First-principles data

r2SCAN meta-GGA run on NaLiZnTe₂ (space group P3m1, No. 156), -1.5% biaxial strain parallel to (0001) finished: volume = 25.6 Å³/atom
GGA-PBEsol run on VWMoMn (space group P4₂/mmc, No. 131), -1% uniaxial deformation along [001] finished: volume = 13.5 Å³/atom
GGA-PBEsol run on Zr₄AsP₃ (space group Pm3̄m, No. 221) finished: volume = 18.4 Å³/atom
MACE-MPA-0 (machine-learned potential) run on Mo₅RuGe₂ (space group P4̄m2, No. 115) finished: volume = 15.1 Å³/atom
PET-OMat-S (machine-learned potential) run on CdZnPbSe₄ (space group I4̄, No. 82) finished: volume = 29.4 Å³/atom
GGA-PBEsol run on Sc₃BiO₇ (space group Cmcm, No. 63) finished: volume = 12.0 Å³/atom
HSE06+D3(BJ) run on C6H6BrN (space group P21/m), at 3 GPa finished: volume = 9.3 Å³/atom [experimental value: C6H6BrN (P21/m) at ambient pressure: volume 11.43 Å³/atom (120 K, diffraction)]
r2SCAN meta-GGA run on Au₃Hg₄ (space group I4/mmm, No. 139) finished: volume = 21.1 Å³/atom
r2SCAN+D3(BJ) run on NbMo₂S₃Se₃ (space group P3m1, No. 156) finished: volume = 19.5 Å³/atom
r2SCAN+rVV10 run on NbPt₄SSe₉ (space group P3m1, No. 156) finished: volume = 21.7 Å³/atom
PET-OMat-S (machine-learned potential) run on AgPS (space group Pnma, No. 62) finished: volume = 21.3 Å³/atom
DFT-LDA run on Sn₃CdS₄ (space group P4̄3m, No. 215) finished: volume = 29.8 Å³/atom